Simulation summary

1. β-Cu2BaS2, -1.5% biaxial strain in the (001) plane: DFT (PBEsol) volume 18 Å³/atom; vs experiment: unstrained Cu2BaS2 (Pnma): volume = 19.67 Å³/atom (diffraction)
2. GaAl2P2Sb in Cm: PBEsol+D3 (remark: doubtful: it includes the strain energy of another functional's geometry) energy of formation -0.3 eV/atom
3. rock-salt CaSe in Fm-3m: WC+SOC mean electron mass 0.37 m_e
4. NiHfGe in F-43m, -3.6% biaxial strain in the (001) plane: HSE03 calculated band gap 0.5 eV
5. AlGa2Sb3 in I-4m2: DFT (PBEsol) volume 29 Å³/atom
6. VSe in P63/mmc: TPSS (remark: not the ground state) net moment 1.1 μB/atom
7. NbSiAs in P4/nmm, -1.2% biaxial strain in the (001) plane: PET-OMat-S (machine-learned potential) energy relative to the unstrained cell 4.662 meV/atom, mean in-plane stress, positive in tension -3.874 GPa
8. rutile MgF2 in P42/mnm, -2% uniaxial strain along [001]: DFT (PBEsol) mean transverse strain 0.563 %
9. B20 FeSi: DFT (PBEsol) shear modulus (Hill average) 152.6 GPa, Young's modulus (Hill average) 377.9 GPa, elastic constant C11 422.9 GPa, elastic constant C12 149.1 GPa, elastic constant C44 164.1 GPa, Poisson's ratio (Hill average) 0.238; vs experiment: shear modulus = 116.5 GPa (ultrasonic interferometry with synchrotron X-rays), Young's modulus = 310 GPa, C11 = 316.7 GPa (single crystal, 300 K), C12 = 112.9 GPa (single crystal, 292.8 K, ultrasonic pulse-echo), C44 = 139.2 GPa (single crystal, 6.5 K, ultrasonic pulse-echo)
10. rock salt SrSe: DFT (r2SCAN) mean electron mass 0.40 m_e
11. cubic ReO3 in Pm-3m, -2.25% uniaxial strain along [110]: DFT (r2SCAN) (remark: doubtful) density of states within about 0.2 eV of the Fermi level 0.212 states/eV per atom
12. GaAlBAs3 in P3m1, +1% biaxial strain in the (11-20) plane: WC energy relative to the unstrained cell 2.189 meV/atom, mean in-plane stress, positive in tension 1.817 GPa